| Compound | Space group | Functional | Remark | V/N [Å³ per atom] | experiment |
|---|---|---|---|---|---|
| AgCuIn4 | I422 | PET-MAD-S 1.6 (machine-learned potential) | - | 21 | - |
| MnNiO2 | P4/mmm | PET-OMat-S (machine-learned potential) | not the ground state | 10 | - |
| ordered GaAs0.6Sb0.4 | Cm, monoclinic | DFT-PBE | - | 26 | - |
| ordered GaP0.25Sb0.75 | Cm, monoclinic | DFT-PBEsol | - | 26 | - |
| NiAs-type CrTe | P63/mmc | DFT-PBEsol | - | 21 | volume 21.31 Å³/atom (diffraction) |
| cobalt tantalate | C2/m, monoclinic | DFT-PBEsol | - | 12 | CoTa2O6 (P42/mnm): volume 11.43 Å³/atom (diffraction) |
| Bi1 Sb3 Se6 | Cm, monoclinic | rev-vdW-DF2 | - | 28 | - |
| sodium | Pm-3n, cubic | EAM (force field) | - | 40 | Na (Im-3m): volume 37.71 Å³/atom (5 K, diffraction) |